1. FrSbS₃ (space group P2₁): HSE06 hybrid DFT calculated energy band gap 2.73 eV
2. ordered CuAlTe₀.₂₅S₁.₇₅ (space group Pm): SCAN E_f -0.85 eV atom⁻¹
3. barium manganese oxide BaMn₃O₆ (space group C2/m): r2SCAN meta-GGA (remark: the magnetic order is undecided) maximum on-site magnetic moment 3.17 μB, μ_0M_s 0.39 T, magnitude of the spin polarization at the Fermi level 34 %, energy of the lowest non-ferromagnetic order relative to the ferromagnetic state -21 meV per magnetic atom
4. mercury zinc telluride HgZn₂Te₃ (space group Imm2): r2SCAN+rVV10 modulus of rigidity 21 GPa, tensile modulus 54 GPa
5. SnInScHgS₆ (space group I4₁md): r2SCAN+rVV10 volume per atom 23.4 Å³ per atom
6. ScZrC (space group P4/nmm): r2SCAN meta-GGA (remark: the magnetic order is undecided) net magnetic moment μ 0.19 μ_B/atom
7. molybdenum oxide Mo₃O₈ (space group P2₁/m): r2SCAN+U volume per atom 13.9 Å³ per atom
8. Y₇GeVW₇O₃₂ (space group P1): r2SCAN+U (remark: the magnetic order is undecided) maximum on-site magnetic moment 0.79 μB, μ_0M_s 0.16 T, energy of the lowest non-ferromagnetic order relative to the ferromagnetic state 0.0 meV per magnetic atom
9. zirconium zinc silicide Zr₂ZnSi₂ (space group Pmmn), (001) surface plane: r2SCAN meta-GGA surface energy 1.01 J m⁻²
10. V₂Ni₂AgNaO₈ (space group P2₁/m): r2SCAN+rVV10 ρ_calc 5.01 g/cm³, energy above the convex hull of competing phases 32 meV per atom, E_coh 5.26 eV atom⁻¹
11. intermetallic Mo₂Os₂Ir₅Pt (space group C2/m): r2SCAN meta-GGA modulus of rigidity 183 GPa, tensile modulus 471 GPa
12. silver tantalum telluride Ag₃TaTe₄ (space group P4̄3m): r2SCAN meta-GGA modulus of rigidity 10 GPa, tensile modulus 26 GPa
13. Ba3HfO5 (space group P4/ncc): r2SCAN meta-GGA ρ_calc 6.32 g/cm³, energy above the convex hull of competing phases 123 meV per atom, E_coh 6.12 eV atom⁻¹
14. zinc gold indium sulfide Zn₂AuInS₄ (space group R3̄m), (112̄0) surface plane: r2SCAN meta-GGA surface energy 0.48 J m⁻²
15. scandium copper silicide Sc₂CuSi (space group Amm2), compare: mixture: PBEsol against the same mixture relaxed again ΔE vs. competing-phase mixture (PBEsol) 50 meV per atom
16. Yb₃AsN (space group Pnma): HSE06 hybrid DFT calculated E_g^dir 0.39 eV
17. potassium vanadium oxide KVO₃ (space group Pbcn): HSE06 hybrid DFT calculated E_g^dir 4.80 eV [experimental value: KVO3 (Pbcm): band gap = 3.1 eV (powder, 295 K, diffuse reflectance)]
18. Os2GaAl3 (space group C2): TASK excess of the minimum direct energy gap over E_g (DFT, TASK functional) 0.45 eV
19. (201)-oriented Al₁₀Pd₃₉IrLa₆Ca₄ surface (space group Pmm2): r2SCAN meta-GGA surface energy 1.49 J m⁻²
20. PdSnTe (space group P213), interstitial H: r2SCAN meta-GGA binding energy of an extra hydrogen atom to the host lattice -0.28 eV, ΔV on adding one H atom 4.1 Å³, change in total magnetization of the cell upon insertion of one H atom 0.00 μB
21. nickel osmium silicide Ni₂₄OsSi₇ (space group Pm3̄m): r2SCAN meta-GGA calculated energy band gap 0.00 eV
22. KNOF2 (space group Pnma): r2SCANh E_f -1.43 eV atom⁻¹
23. actinium aluminum chromium oxide Ac₄Al₃CrO₁₂ (space group P4/mmm): r2SCAN meta-GGA maximum on-site magnetic moment 2.29 μB, energy of the lowest non-ferromagnetic order relative to the ferromagnetic state -115 meV per magnetic atom
24. GaAl3O6 (space group P21/c): HSE06 hybrid DFT calculated energy band gap 5.78 eV [experimental value: GaAl3O6 (alloy, R-3c): band gap = 7.88 eV (film, XPS energy-loss onset)]